Simulation summary

Formula & Symmetry & System & lab value & Functional & Average volume per atom [Å³/atom] \\
\hline
Ni3Sn & Pmmn & - & Ni3Sn (Fm-3m): volume 13.37 Å³/atom (diffraction) & DFT (PBE) & 13.0 \\
KSbSe2 & C2/c & - & KSbSe2 (P-1): volume 30.48 Å³/atom (diffraction) & r2SCAN+rVV10 & 32.1 \\
rhombohedral Ta₃Co₇B₂ & R3̄m & - & - & DFT (PBE) & 11.3 \\
orthorhombic LiY₂H₆ & Immm & - & - & r2SCAN meta-GGA & 11.4 \\
cubic CsRbPbI₆ & F4̄3m & - & - & r2SCAN+rVV10 & 43.9 \\
tetragonal LiAlSe₂ (lithium aluminum selenide) & I4̄2d & - & - & r2SCAN meta-GGA & 23.2 \\
orthorhombic Y₁₂Ni₂Al₅ & Immm & ISPIN = 1 & - & r2SCAN meta-GGA & 26.6 \\
MnCo2Ru & F-43m & - & - & r2SCAN meta-GGA & 12.6 \\
V3Co2Si & Fd-3m & - & - & r2SCAN meta-GGA & 12.2 \\
orthorhombic PdCrO₄ & Imma & - & - & r2SCAN meta-GGA & 12.2 \\
trigonal Ni₃AuAs₂Se₂ & P3̄m1 & - & - & r2SCAN meta-GGA & 16.1 \\
cubic Cs₃VO₄ (cesium orthovanadate) & I4̄3m & - & - & r2SCAN meta-GGA & 24.2 \\
hexagonal Sr₃SnTeS₇ & P6₃ & - & - & r2SCANh & 27.5 \\
tetragonal Cr₃ReN & P4/mmm & - & - & r2SCAN meta-GGA & 11.5 \\
hexagonal NiPtSi & P6̄2m & ISPIN = 1 & - & r2SCAN meta-GGA & 13.1 \\
tetragonal ScOF (scandium oxyfluoride) & I4₁md & - & ScOF (P21/c): volume 11.46 Å³/atom (diffraction) & r2SCAN meta-GGA & 13.9 \\
Ba4Bi2O & I4/mmm & - & - & r2SCAN meta-GGA & 37.6 \\
Ag4Cr5S10 & C2/m & - & - & r2SCAN+rVV10 & 19.0 \\
tetragonal RbFe₂P₄ & I4/mmm & - & - & r2SCAN meta-GGA & 17.9 \\
cubic YFe₃ & Pm3̄m & - & - & r2SCAN meta-GGA & 15.7 \\
Ca2Bi2TeCl5 & R-3m & - & - & r2SCAN+rVV10 & 29.8 \\
orthorhombic LiMg₃PbBi & Pmm2 & - & - & r2SCAN meta-GGA & 26.4 \\
Nb2Se3S & P3m1 & - & - & r2SCAN+rVV10 & 21.6 \\
tetragonal Ba₂BeSi₂O₇ & P4̄2₁m & - & - & r2SCAN meta-GGA & 13.9 \\